## θ-aluminum(III) oxide, neutral Al vacancy (6-fold site), 30-atom cell
PBEsol results
net spin moment of the cell: 3 μB
largest spin moment on one atom: 0.426 μB

## Sr2HfSnO6 (I4/m), (100) surface, 8.7 Å film
HSE06 results
ionization energy: 6.96 eV

## MgAl2O4 spinel (Fd-3m)
PBE+D3(BJ) results
theoretical band gap: 5.29 eV

## CoRu3Si8 (Pm-3m, no. 221)
MACE-MPA-0 (machine-learned potential) results
formation energy: -0.32 eV/atom

## NiPd2Sb4 (Cm, no. 8)
SevenNet-0 (machine-learned potential) results
formation energy: -0.33 eV/atom

## InSbSeTe2 (R3m, no. 160), freestanding sheet, 1 layer
LDA results
theoretical smallest direct gap: 0.804 eV

## Cd4Se3S (P-43m, no. 215)
PBE+D4 results
transverse speed of sound in a polycrystal: 1.625 km/s
elastic Debye temperature: 179.4 K

## wurtzite magnesium monoxide(10-10) surface, 5.7 Å film
TPSS results
remark: doubtful: it includes the strain energy of another functional's geometry
surface energy: 1.26 J/m2
experimental value: MgO (phase not stated): surface energy 1.2 J/m² (single crystal, effective cleavage initiation energy, approximate mean, precracked and tested at 77 K, double-cantilever beam cleavage)

## SnSi4Ge5 (Cm, no. 8), neutral Ge vacancy (site 5 of 5), 30-atom cell, from the pure elements
SevenNet-l3i5 (machine-learned potential) results
formation energy: 1.43 eV

## PtNiAl3(11-20) surface (P3m1, no. 156), 6.2 Å film
PBE results
mean distance to the nearest neighbour: 2.470 Å
distance between the film's outermost nuclei: 4.242 Å
shortest distance between two atoms: 2.405 Å

## GaAsP2Se6 (R3, no. 146), freestanding sheet, 2 layers
rVV10 results
ionization energy: 5.22 eV

## LiScS2 (R-3m, no. 166), P incorporated on the S sublattice, 1 in 14
MACE-MPA-0 (machine-learned potential) results
substitution energy: 2.33 eV

## SnSSe (P2/m, no. 10), freestanding sheet, 2 layers
PBE+D3(BJ) results
cleavage energy: 0.35 J/m2

## Al3P2As (Pmn21), (100) surface, 9.9 Å film
HSE06@PBE results
electron affinity: 4.35 eV

## W2Mo2S7Se (Pm)
PBE+D3(BJ) results
bulk modulus: 62 GPa

## BeAlB, (110) thin film, about 9 Å thick, with Tl for the outermost Al
WC results
remark: doubtful
density of states within about 0.2 eV of the Fermi level: 0.333 states/eV per atom

## Ta6C5Si (C2/m, no. 12)
r2SCAN+D3(BJ)-ATM results
remark: doubtful: it includes the strain energy of another functional's geometry
formation energy: -0.42 eV/atom

## Cu (Fm-3m), (110) surface, 10.1 Å film
PBEsol results
work function: 4.59 eV
experimental value: work function 4.48 eV (fcc, single crystal, (110) face, photoemission)

## Sc2In4O9 (Cm, no. 8)
PBE results
hole mass (harmonic mean over directions): 1.259 m_e

## Au4In4Sn3Sb (Pm)
MACE-MPA-0 (machine-learned potential) results
transverse speed of sound in a polycrystal: 1.201 km/s
elastic Debye temperature: 137.2 K

## GeBi2Te4 (R3m)
HSE06 results
remark: doubtful: the step to a band edge, which was taken from another method's bands, may not hold here
theoretical smallest direct gap: 0.476 eV
experimental value: GeBi2Te4 (alloy, R-3m): band gap 0.18 eV (10 K, photon-energy-dependent ARPES)

## CsCd4As3 (P4/mmm, no. 123)
PBEsol+D3(BJ) results
theoretical widest gap near the Fermi level: 0.230 eV
theoretical gap between filled and empty levels: 0.230 eV

## NbVW2S7Se (Pm, no. 6)
GFN1-xTB (tight binding) results
density of states within about 0.4 eV of the Fermi level: 0.655 states/eV per atom
highest zone-centre vibration of the computed cell: 400.9 cm⁻¹

## HfTiS4(010) surface (Pc, no. 7), 12.4 Å film
r2SCAN results
ionization energy: 6.43 eV

## CuGaSSe (P3m1)
PET-OMat-S (machine-learned potential) results
volume: 21.3 Å³/atom

## In2MoO6(001) surface (P4_2/mnm, no. 136), 14.4 Å film
PBEsol results
theoretical smallest direct gap: 0.918 eV

## Ti3MoN2(100) surface (Imm2, no. 44), 6.3 Å film
PBEsol results
remark: doubtful: it includes the strain energy of another functional's geometry
surface energy: 2.16 J/m2

## Mg2CdZn2CuO6 (Cm, no. 8)
PBE results
net magnetic moment: 0.08 μB/atom

## gallium monotelluride, neutral Ga vacancy in a sheet, 36-atom cell
PBE+D4 results
remark: doubtful
work function: 5.18 eV

## Ga3As2Sb(100) surface (C2, no. 5), 6.2 Å film
HSE06@PBE results
theoretical band gap: 0.65 eV

## Ga3AsP2 (Cmc2_1, no. 36)
PBE results
remark: doubtful: it includes the strain energy of another functional's geometry
formation energy: -0.38 eV/atom

## molybdenum(111) surface (Im-3m, no. 229), 3.6 Å film
PBEsol results
density of states within about 0.2 eV of the Fermi level: 1.872 states/eV per atom